First-principles data

Q: What does Stillinger-Weber (force field) give for Zn5HgSe3Te3 in No. 156 (at 0.5 GPa)?
A: The mean atomic volume is 26.2 Å^3/atom.

Task: estimate the r²SCAN result for MnCo2Ni9 in No. 123.
Answer: mean atomic volume 10.8 Å^3/atom

Task: estimate the GGA-PBEsol result for MgSiO3 post-perovskite (-3% biaxial strain in the (001) plane).
Answer: mean atomic volume 7.8 Å^3/atom
Experimentally, unstrained MgSiO3 (Pbca) has a volume of 10.41 Å³/atom (diffraction).

Q: What does HSE give for Zr3Ti3Ta2N2 in No. 69?
A: The mean atomic volume is 16.1 Å^3/atom.

Task: estimate the r²SCAN result for BaCuPS4 in No. 82 (+4.5% biaxial strain in the (001) plane).
Answer: mean atomic volume 26.3 Å^3/atom

Q: What does vdW-DF3-opt2 give for K3VTe4 in I-43m?
A: The mean atomic volume is 35.8 Å^3/atom.

Task: estimate the r²SCAN+D3(BJ) result for K2CuC2O6 in No. 43 (at 3 GPa).
Answer: mean atomic volume 12.6 Å^3/atom
In experiments on K2CuC2O6 (Fdd2) at ambient pressure, the volume is 14.11 Å³/atom (diffraction).

Q: What does GGA-PBEsol give for Pb4Sn3S6Se in No. 8 (+2% uniaxial strain along [010])?
A: The mean atomic volume is 25.3 Å^3/atom.

Task: estimate the PET-OMat-S (machine-learned potential) result for Rh3In4 in No. 166.
Answer: mean atomic volume 18.9 Å^3/atom

Q: What does SevenNet-0 (machine-learned potential) give for ZrRh6Al in No. 123 (+1% biaxial strain in the (001) plane)?
A: The mean atomic volume is 15.0 Å^3/atom.

Task: estimate the GGA-PBEsol result for CuGe4Se3Te2 in No. 107 (at 1 GPa).
Answer: mean atomic volume 21.8 Å^3/atom

Task: estimate the HSE result for Zr2RuGe2 in No. 127.
Answer: mean atomic volume 17.3 Å^3/atom

Task: estimate the HISS result for Lu2NBi in No. 129.
Answer: mean atomic volume 21.9 Å^3/atom

Q: What does PET-OMAD-S+D3(BJ) (machine-learned potential) give for CTe2 in No. 72 (remark: doubtful: it relaxed to a cell whose proportions differ from the given one's by over 8%)?
A: The mean atomic volume is 25.7 Å^3/atom.

Task: estimate the r²SCAN+rVV10 result for Sc4AgNi2Cd in R-3m.
Answer: mean atomic volume 18.0 Å^3/atom

Q: What does PET-MAD-S 1.6 (machine-learned potential) give for Sc2AuAl in No. 123?
A: The mean atomic volume is 19.4 Å^3/atom.